{"compound": "Cd1 Hg2 Te5 Zn2", "space_group": "R3m", "method": "HSE06", "theoretical bandgap [eV]": 0.9}
{"compound": "Ti2GaC MAX phase", "space_group": "P6_3/mmc", "method": "MS-PBEl", "electronic DOS in a window of about ±0.4 eV centered on the Fermi energy [states/eV per atom]": 0.362}
{"compound": "Al1 Ga2 La1 Mg1", "space_group": "I-4m2", "system": "neutral lanthanum antisite on the magnesium site, 25 atoms per supercell, pure elements as reference", "method": "PET-MAD-S 1.6 (machine-learned potential)", "E_form [eV]": 1.3}
{"compound": "Sc1 Te1", "space_group": "P6_3/mmc", "system": "nitrogen on the tellurium site (site 2 of 2), site fraction 1/16", "method": "HSE06", "remark": "doubtful", "substitutional energy [eV]": 1.1}
{"compound": "Ag1 O7 S1 Se1 Ta1", "space_group": "Ama2", "method": "MACE-MPA-0+D3(BJ) (machine-learned potential)", "Hill-averaged shear modulus GH [GPa]": 25.85, "VRH Young's modulus [GPa]": 62.17, "maximum phonon frequency at Γ (simulation cell) [cm-1]": 917.8, "E_mix (ref. AgSe2TaO7 and AgS2TaO7, both Cmcm) [meV atom⁻¹]": 2.712, "Poisson's ratio (Hill)": 0.203}
{"compound": "CaYZn4", "space_group": "Immm", "system": "(100) surface, 8.8 Å film", "method": "r2SCAN+SOC", "theoretical bandgap [eV]": 0.0}
{"compound": "Al1 Co1 Ga4", "space_group": "I4/mcm", "system": "tin on the aluminum site, site fraction 1/4", "method": "r2SCAN", "substitutional energy [eV]": 1.0}
{"compound": "Pb4 S1 Se1 Te2", "space_group": "Cm", "system": "(010) surface, d_slab = 11.0 Å", "method": "HSE06", "theoretical bandgap [eV]": 1.0}
{"compound": "Fe1 Ni6", "space_group": "R-3", "system": "(11-20) surface, d_slab = 9.8 Å", "method": "r2SCAN", "electron work function [eV]": 4.5}
{"compound": "Be1 Cd3 S4", "space_group": "P-43m", "system": "arsenic on the sulfur site, site fraction 1/16", "method": "HSE06", "theoretical largest Eg near the Fermi energy [eV]": 2.008, "theoretical electronic gap between occupied and empty levels [eV]": 0.000}
{"compound": "YbPd2", "space_group": "Fd-3m", "method": "PBEsol", "theoretical bandgap [eV]": 0.0}
{"compound": "Cd1 Se18 Zn17", "space_group": "Cm", "method": "r2SCAN+rVV10", "theoretical largest Eg near the Fermi energy [eV]": 1.801, "theoretical electronic gap between occupied and empty levels [eV]": 1.801}
{"compound": "As4 Ba1 Co6", "space_group": "I4/mmm", "system": "(101) surface, d_slab = 7.4 Å", "method": "PBEsol+DMFT", "theoretical bandgap [eV]": 0.0}
{"compound": "Ag1 Al1 Hf1 Pd1", "space_group": "F-43m", "method": "PBEsol", "electronic DOS in a window of about ±0.4 eV centered on the Fermi energy [states/eV per atom]": 0.402}
{"compound": "RuIr2Co2", "space_group": "P-3m1", "method": "PBEsol", "formation energy per atom [eV/atom]": 0.0}
{"compound": "CoNi2Zn", "space_group": "P4/mmm", "method": "N12", "electronic DOS in a window of about ±0.2 eV centered on the Fermi energy [states/eV per atom]": 0.934, "mean Fermi speed [10⁵ m/s]": 2.836, "spin polarization around the Fermi energy [%]": -59.75, "largest atomic spin magnetic moment [μB]": 1.613}
{"compound": "Ca2 Ni3 O8", "space_group": "C2/m", "method": "HSE06", "volume [Å³ per atom]": 11}
{"compound": "HgZn5Te6", "space_group": "P-4m2", "system": "neutral Te vacancy (site 2 of 3), 24-atom cell, from the pure elements", "method": "HSE06", "remark": "doubtful: it includes the strain energy of another functional's geometry", "E_form [eV]": 3.0}
{"compound": "Ni1 Pt1 S2", "space_group": "I4_122", "method": "r2SCAN", "formation energy per atom [eV/atom]": -0.5}
{"compound": "B2 Fe1 Rh5 Ti2", "space_group": "P4/mbm", "system": "neutral rhodium-site vacancy (4-fold site), 40 atoms per supercell, pure elements as reference", "method": "r2SCAN", "E_form [eV]": 1.8}
{"compound": "Mg1 Ni2 Si2 Y1", "space_group": "P-3m1", "system": "(10-10) surface, d_slab = 17.4 Å", "method": "PBEsol", "electron work function [eV]": 4.8}
{"compound": "O4 Si1 Sr2", "space_group": "Fddd", "method": "rigid-ion Morse (force field)", "Hill-averaged shear modulus GH [GPa]": 26.70, "VRH Young's modulus [GPa]": 71.12, "Poisson's ratio (Hill)": 0.332, "polycrystalline longitudinal sound velocity [km/s]": 5.114, "polycrystalline transverse sound velocity [km/s]": 2.565, "Debye temperature from elastic constants [K]": 342.6}
{"compound": "K2Ag2TiSe4", "space_group": "C222", "method": "PBEsol0", "theoretical largest Eg near the Fermi energy [eV]": 2.832, "theoretical electronic gap between occupied and empty levels [eV]": 2.832}
{"compound": "S5 Ta1", "space_group": "P2_1/m", "method": "mBEEF", "remark": "doubtful: it includes the strain energy of another functional's geometry", "formation energy per atom [eV/atom]": -0.4}
{"compound": "Ga2 Mg3 N8 Si3", "space_group": "P-4", "system": "neutral magnesium antisite on the gallium site (site 2 of 2), 32 atoms per supercell, pure elements as reference", "method": "r2SCAN", "E_form [eV]": 0.5}
{"compound": "Au1 Pt3", "space_group": "P4/mmm", "system": "(110) surface, d_slab = 5.9 Å", "method": "PBEsol", "electron work function [eV]": 5.7}
{"compound": "Rh3 Sr1 Zn2", "space_group": "P6/mmm", "method": "r2SCAN", "volume [Å³ per atom]": 17}
{"compound": "Al2 Rh1 Zr1", "space_group": "P4/mmm", "system": "indium on the aluminum site, site fraction 1/16", "method": "r2SCAN", "substitutional energy [eV]": 1.0}
{"compound": "YVO4", "space_group": "I41/amd", "system": "C substituting for O, 1 in 24", "method": "HSE06", "theoretical largest Eg near the Fermi energy [eV]": 2.684, "theoretical electronic gap between occupied and empty levels [eV]": 2.684, "net spin magnetisation per cell [μB]": 2, "largest atomic spin magnetic moment [μB]": 0.912, "experimental value": "undoped YVO4 (I41/amd): band gap 3.78 eV (optical absorption)"}
{"compound": "Zr5Pb3P", "space_group": "P63/mcm", "system": "O substituting for P, 1 in 4", "method": "PBEsol", "substitutional energy [eV]": -1.4}
{"compound": "MnSbTe", "space_group": "P3m1", "system": "sheet, 1 layer", "method": "HISS", "magnetic moment [μB per atom]": 1.0}
{"compound": "ordered In0.8Ga0.2As", "space_group": "Cm", "method": "r2SCAN", "cell length a [Å]": 14.11, "length of lattice vector b [Å]": 4.257, "unit-cell parameter c [Å]": 10.43}